r²SCAN gives Cu2InGaTe4 in I-4, No. 82 ((110) biaxial strain, ε = +1.5%) a V/N of 29 Å3/atom.

LDA predicts that MgLaPdSi2 in I-4m2, No. 119 has a V/N of 18 Å3/atom.

PBEsol predicts that CsRb3TeHI in Imm2 has a V/N of 41 Å3/atom.

mBEEF predicts that Sc2Ag3 in I4/mmm has a V/N of 19 Å3/atom.

r2SCAN+SOC gives rutile SnO2 in P42/mnm (-3.6% biaxial strain in the (100) plane) a V/N of 12 Å3/atom. In the lab, unstrained SnO2 (P42/mnm) shows a volume of 11.92 Å³/atom (diffraction).

GFN1-xTB (tight binding) predicts that SnBi2Se2Te2 in R3m, No. 160 ((0001) biaxial strain, ε = -0.8%) has a V/N of 26 Å3/atom.

PBEsol predicts that Na2BiSbSe4 in P2/m, No. 10 has a V/N of 26 Å3/atom.

r2SCAN+D3(BJ) gives H in Pa-3 (at 4 GPa) (remark: doubtful: two programs disagree under rVV10) a V/N of 6 Å3/atom.

PBEsol gives AlZn3 in R-3m, No. 166 ((0001) biaxial strain, ε = +3%) a V/N of 15 Å3/atom.

r²SCAN predicts that TaW5 in P-3m1, No. 164 has a V/N of 16 Å3/atom.

HSE06 predicts that CaLaPdZn2 in Imm2, No. 44 ((100) biaxial strain, ε = +2.4%) has a V/N of 24 Å3/atom.

AM05 gives Ca3La3As2PS3 in Cm, No. 8 a V/N of 26 Å3/atom.

TPSS gives Si3Sn in Pm-3m a V/N of 18 Å3/atom.

BEEF-vdW predicts that LiCdPS4 in I-4 has a V/N of 24 Å3/atom.

r²SCAN gives C2GeSi in P3m1 a V/N of 12 Å3/atom.

PBEsol gives InBi in I4/m a V/N of 29 Å3/atom. In experiments on InBi (P4/nmm), the volume is 29.88 Å³/atom (diffraction).

optB88-vdW predicts that LaRu2GeP in I4mm, No. 107 has a V/N of 18 Å3/atom.

SOGGA gives NiWP2 in P63/mmc, No. 194 a V/N of 13 Å3/atom.

SCAN+rVV10 gives Mg4RhAg in P4/mmm, No. 123 a V/N of 17 Å3/atom.

r²SCAN predicts that Sc2InAlN4 in Cm, No. 8 has a V/N of 11 Å3/atom.

vdW-DF-cx predicts that roquesite (CuInS2) ((001) biaxial strain, ε = -1.5%) has a V/N of 21 Å3/atom. As measured, unstrained CuInS2 (I-42d) has a volume of 21.20 Å³/atom (diffraction).

PBEsol+D3(BJ) gives Rb2Li2ZnCdSe4 in C222, No. 21 a V/N of 23 Å3/atom.

HSE06 predicts that PtCoO2 in R-3m (+2.4% biaxial strain in the (0001) plane) has a V/N of 11 Å3/atom.

MS0 gives RuRhP in F-43m a V/N of 14 Å3/atom.